{"formula": "MnFeF5", "sg": "C2/c, monoclinic", "xc": "r2SCAN+U", "average volume per atom [Å³ per atom]": 13.2}
{"formula": "AlF3", "sg": "Cmmm, orthorhombic", "observed": "AlF3 (R-3c): volume 10.92 Å³/atom (diffraction)", "xc": "r2SCAN", "average volume per atom [Å³ per atom]": 12.4}
{"formula": "LiZr2RuS6", "sg": "R-3, rhombohedral", "xc": "r2SCAN+rVV10", "average volume per atom [Å³ per atom]": 19.8}
{"formula": "Ba2NbN3", "sg": "C2/c, monoclinic", "xc": "r2SCAN", "average volume per atom [Å³ per atom]": 20.2}
{"formula": "karrooite (MgTi2O5)", "sg": "Cmcm, orthorhombic", "observed": "volume 11.37 Å³/atom (diffraction)", "xc": "r2SCAN", "average volume per atom [Å³ per atom]": 11.3}
{"formula": "KEuCo2O6", "sg": "P4/mmm, tetragonal", "xc": "r2SCAN", "average volume per atom [Å³ per atom]": 10.7}
{"formula": "Zn3MnS4", "sg": "P3m1", "xc": "r2SCAN", "average volume per atom [Å³ per atom]": 20.0}
{"formula": "LiTi2O3", "sg": "Immm", "xc": "r2SCAN", "average volume per atom [Å³ per atom]": 9.0}
{"formula": "Bi2Sb4Te7Se2", "sg": "P-3m1", "xc": "r2SCAN+D4", "average volume per atom [Å³ per atom]": 32.3}
{"formula": "NaSrP", "sg": "P-62m, hexagonal", "xc": "HSE06", "average volume per atom [Å³ per atom]": 25.3}
{"formula": "Ti2SbTe2", "sg": "P-3m1", "xc": "r2SCAN+D4", "average volume per atom [Å³ per atom]": 25.8}
{"formula": "CrUO6", "sg": "C2/c, monoclinic", "xc": "r2SCAN+U", "average volume per atom [Å³ per atom]": 17.6}
{"formula": "Ag4GeO4", "sg": "P42/nmc, tetragonal", "observed": "Ag4GeO4 (P-1): volume 14.52 Å³/atom (diffraction)", "xc": "r2SCAN", "average volume per atom [Å³ per atom]": 20.1}
{"formula": "Co3S4", "sg": "P-3m1, trigonal", "observed": "Co3S4 (Fd-3m): volume 14.91 Å³/atom (diffraction)", "xc": "r2SCAN", "average volume per atom [Å³ per atom]": 15.1}
{"formula": "Ta5WTe4", "sg": "C2/m, monoclinic", "case": "no spin", "xc": "r2SCAN+rVV10", "average volume per atom [Å³ per atom]": 22.4}
{"formula": "Li2Th2Co15", "sg": "R-3m, rhombohedral", "xc": "r2SCAN", "average volume per atom [Å³ per atom]": 13.2}
{"formula": "MgTiN2", "sg": "R-3m, rhombohedral", "xc": "r2SCAN+rVV10", "average volume per atom [Å³ per atom]": 9.7}
{"formula": "SrMn(AsO4)2", "sg": "P-3, trigonal", "xc": "r2SCAN+U", "average volume per atom [Å³ per atom]": 12.7}
{"formula": "CsRbCl", "sg": "R3m", "xc": "r2SCAN+rVV10", "average volume per atom [Å³ per atom]": 57.1}
{"formula": "KBe2(BO3)F2", "sg": "P321, trigonal", "observed": "KBe2(BO3)F2 (R-3c): volume 11.75 Å³/atom (291 K, diffraction)", "xc": "r2SCAN", "average volume per atom [Å³ per atom]": 12.2}
{"formula": "CeZn6Al3", "sg": "Cmcm, orthorhombic", "xc": "r2SCAN", "average volume per atom [Å³ per atom]": 16.9}
{"formula": "NaMn2AgBi2", "sg": "P4mm, tetragonal", "xc": "r2SCAN+rVV10", "average volume per atom [Å³ per atom]": 23.5}
{"formula": "Ag2TeBr4", "sg": "P-1, triclinic", "xc": "r2SCAN+rVV10", "average volume per atom [Å³ per atom]": 29.0}
{"formula": "TmCoNi3B4", "sg": "Pmn21, orthorhombic", "xc": "PBE", "average volume per atom [Å³ per atom]": 9.8}
{"formula": "FeB2", "sg": "Pmmn, orthorhombic", "observed": "FeB2 (P6/mmm): volume 8.12 Å³/atom (diffraction)", "xc": "r2SCAN", "average volume per atom [Å³ per atom]": 7.6}
{"formula": "MnP2", "sg": "C2/m, monoclinic", "xc": "r2SCAN", "average volume per atom [Å³ per atom]": 12.5}
{"formula": "Tb2O3", "sg": "C2/m, monoclinic", "observed": "volume 14.19 Å³/atom (diffraction)", "xc": "r2SCAN", "average volume per atom [Å³ per atom]": 14.0}
{"formula": "Pb(OH)3", "sg": "R3", "xc": "r2SCAN+rVV10", "average volume per atom [Å³ per atom]": 10.6}
{"formula": "TlS", "sg": "Pna21, orthorhombic", "observed": "TlS (I4/mcm): volume 25.76 Å³/atom (diffraction)", "xc": "r2SCAN", "average volume per atom [Å³ per atom]": 29.3}
{"formula": "Ti2Pd2Pb", "sg": "P4/mbm, tetragonal", "xc": "r2SCAN", "average volume per atom [Å³ per atom]": 17.6}
{"formula": "K3Li2Be6F17", "sg": "R-3", "xc": "r2SCAN+rVV10", "average volume per atom [Å³ per atom]": 13.2}
{"formula": "LuHS", "sg": "P-6m2, hexagonal", "xc": "r2SCAN", "average volume per atom [Å³ per atom]": 14.0}